We ran GGA-PBEsol on Cd<sub>3</sub>MgRb<sub>2</sub>Cs<sub>2</sub>P<sub>4</sub> in Fmm2, orthorhombic and found that its hole effective mass (harmonic mean over directions) is 0.528 mₑ, its Voigt–Reuss–Hill shear modulus is 16.28 GPa, its polycrystalline Young's modulus (Hill) is 39.66 GPa, its highest Γ-point phonon frequency of the simulation cell is 278.7 cm-1, its excess enthalpy over a mechanical mixture of P4mm CsRbMg<sub>2</sub>P<sub>2</sub> and P4mm CsRbCd<sub>2</sub>P<sub>2</sub> is -5.475 meV atom⁻¹ and its ν<sub>VRH</sub> is 0.218.
When NbTa<sub>2</sub>AsB<sub>2</sub> in Amm2, orthorhombic (on the lattice of Ta2NbAsP2) is calculated with PET-OMAD-S (machine-learned potential) (remark: without LO-TO splitting), the highest-frequency Γ mode without LO–TO splitting is 426 cm-1.
We ran DD-RSH-CAM on hexagonal LiO in P6<sub>3</sub>/mmc, hexagonal and found that its computed VBM–CBM gap is 7.00 eV. Measurements on LiO (P63/mmc) find an optical gap of 3.0 eV (powder, 295 K, UV/Vis diffuse reflectance).
When ordered Ta<sub>0.5</sub>Nb<sub>0.5</sub>Pd in P4/mmm, tetragonal is calculated with GGA-PBEsol, the lowest Γ-point phonon frequency excluding acoustic modes (imaginary reported as negative) is 101.6 cm-1.
When Zn<sub>3</sub>Pt<sub>2</sub>Sc in P6/mmm, hexagonal (+0.5% biaxial strain in the (0001) plane) is calculated with PET-MAD-S 1.6 (machine-learned potential), the total energy per atom referenced to zero strain is 0.488 meV atom⁻¹ and the average in-plane stress (σ<sub>xx</sub> + σ<sub>yy</sub>)/2 (tensile > 0) is 0.960 GPa.
When face-centered cubic Pt is calculated with r²SCAN, the DOS within ~0.2 eV of E<sub>F</sub> is 1.753 states/eV per atom, the mean Fermi velocity ⟨v<sub>F</sub>⟩ is 4.301 10⁵ m/s, the direction-averaged ω<sub>p</sub> is 8.857 eV and the ρ<sub>0λ</sub> averaged over transport directions is 3.589 10⁻¹⁶ Ω m². As measured, it has a plasma energy of 6.6 eV (300 K, infrared Drude fit).
When PbSnHf<sub>4</sub>As<sub>6</sub> in I-42m, tetragonal (on the lattice of Hf4PbGeAs6) is calculated with DFT-LDA, the DOS within ~0.4 eV of E<sub>F</sub> is 0.366 states/eV per atom.
We ran DFT-LDA on CuIr<sub>2</sub>Y<sub>2</sub> in Immm, orthorhombic and found that its DOS within ~0.2 eV of E<sub>F</sub> is 0.593 states/eV per atom.